DFT results

formula & space group & system & functional & remark & result & experiment \\
\hline
Li2VAlO4 & P2/m, No. 10 & - & SevenNet-0 (machine-learned potential) & - & lowest optical phonon at the zone centre (negative if imaginary) 152.6 cm⁻¹ & - \\
BaSrZr2O6 & P4/mmm, No. 123 & +3.6% shear, axes [100] and [001] & HSE06@PBE & - & calculated band gap 4.92 eV & - \\
BaSrV2O6 & Fm-3m & - & PBE & - & density of states within about 0.2 eV of the Fermi level 0.330 states/eV per atom & - \\
Sr2H2ClBr & P4mm & at 16 GPa & PET-OMAD-S (machine-learned potential) & - & lowest optical phonon at the zone centre (negative if imaginary) 115.3 cm⁻¹ & - \\
Cs4SnS4 & P-43m & - & PBEsol & - & energy of formation -1.02 eV/atom & - \\
SrTiO3 & Amm2 & - & GW (G0W0@PBE) & - & calculated band gap 3.57 eV & SrTiO3 (Pm-3m): band gap = 3.2 eV (298 K) \\
Ga5P2As2Sb & I-4m2 & - & MACE-MPA-0 (machine-learned potential) & - & energy of formation -0.32 eV/atom & - \\
SnSSe & P3m1, No. 156 & - & PBE+D3(BJ) & - & lattice constant a 3.753 Å; lattice constant c 17.89 Å; density 5.245 g/cm³; mean distance to the nearest neighbour 2.651 Å & - \\
In2PSb & R3m, No. 160 & P = 4 GPa & r²SCAN & doubtful & density of states within about 0.2 eV of the Fermi level 0.015 states/eV per atom & - \\
BaSrHf2O6 & P4/mmm, No. 123 & - & PBE & - & density 7.681 g/cm³; mean distance to the nearest neighbour 2.257 Å; lattice constant a 4.185 Å; lattice constant c 8.369 Å; mean distance from the Hf site to its 6 nearest neighbours 2.092 Å & - \\
Y2AlSi2 & Immm & +4.5% uniaxial strain along [010] & LDA & - & density of states within about 0.2 eV of the Fermi level 0.500 states/eV per atom & - \\
SnPbGe2 & R3m, No. 160 & uniaxial strain ∥ [0001]: +1% & PBE & - & density of states within about 0.2 eV of the Fermi level 0.131 states/eV per atom; energy relative to the unstrained cell 0.631 meV/atom; uniaxial stress, positive in tension 0.681 GPa & - \\
Hg3Zn5Se8 & Pm, No. 6 & ε_biax = -1% in the (001) plane & LDA & - & energy relative to the unstrained cell 1.680 meV/atom; mean in-plane stress, positive in tension -1.124 GPa & - \\
Mo3WTe8 & - & free-standing 2D crystal & r²SCAN & - & work function 4.65 eV & - \\
NaAgNb2O6 & R3, No. 146 & - & MACE-MPA-0 (machine-learned potential) & - & elastic constant C44 25.89 GPa & - \\
rock-salt TiN & Fm-3m & - & RPBE & without LO-TO splitting & top optical phonon 487 cm-1 & - \\
K3LaI6 & Fm-3m, No. 225 & with the lattice vectors of K3LaBr6 & PBEsol & - & calculated band gap 3.18 eV & - \\
AgIn & C2/m, No. 12 & - & PBEsol & - & volume 20.2 Å³/atom & - \\
Ba2MnMoO6 & Fm-3m, No. 225 & ε_biax = +3% in the (001) plane & RPBE & - & calculated band gap 0.00 eV & - \\
NbVO5 & Pmn21, No. 31 & - & r²SCAN & - & energy of formation -2.69 eV/atom & - \\
Hf2TiS3Se3 & P3m1 & -1.2% biaxial strain in the (0001) plane & PBE+D3(BJ) & - & energy relative to the unstrained cell 3.093 meV/atom; mean in-plane stress, positive in tension -1.722 GPa & - \\
Y3ScO6 & P3m1, No. 156 & with the lattice vectors of La3ScO6 & PBEsol & doubtful & hole mass (harmonic mean over directions) 1.168 m_e & - \\
GeTaCSn & P3m1, No. 156 & P = 6 GPa & PBEsol & - & volume 17.5 Å³/atom & - \\
europium(II) hydride & Pnma, No. 62 & ε_biax = +0.75% in the (001) plane & PBEsol & - & lattice constant a 5.977 Å; lattice constant b 3.655 Å; lattice constant c 6.869 Å; density 6.816 g/cm³; mean distance to the nearest neighbour 2.346 Å; shortest distance from H to its first shell of neighbours 2.287 Å & EuH2 (Pnma): a = 6.239, b = 3.796, c = 7.196 Å (diffraction, on the paper's own axes) \\
Ta2NbMoC4 & Cm, No. 8 & - & PET-OMAD-S (machine-learned potential) & - & volume 10.8 Å³/atom & - \\
GaAlSb2 & P3m1, No. 156 & ε = +1.5% along [1-100], all other strain components zero & LDA & doubtful: the gap is so narrow that the bands may be crossed or inverted & calculated smallest direct gap 0.049 eV & - \\
SnGe3O8 & C2/m & - & MACE-MPA-0 (machine-learned potential) & - & volume 10.4 Å³/atom & - \\
cubic perovskite cesium calcium fluoride & - & - & PBEsol & - & energy of formation -3.49 eV/atom & - \\
Ag3Cu3Sn2 & Pm & +3% biaxial strain in the (001) plane, other dimensions held & MACE-MPA-0 (machine-learned potential) & - & energy relative to the unstrained cell 14.65 meV/atom; mean in-plane stress, positive in tension 4.154 GPa & - \\
Mg3H4O5 & P-3m1, No. 164 & - & SevenNet-l3i5+D3(BJ) (machine-learned potential) & - & volume 8.3 Å³/atom & - \\
Cd2Zn & P63/mmc, No. 194 & P = 6 GPa & PBEsol & - & volume 17.7 Å³/atom & - \\
AlBN2 & P3m1 & - & PBE & - & elastic Debye temperature 1076 K & - \\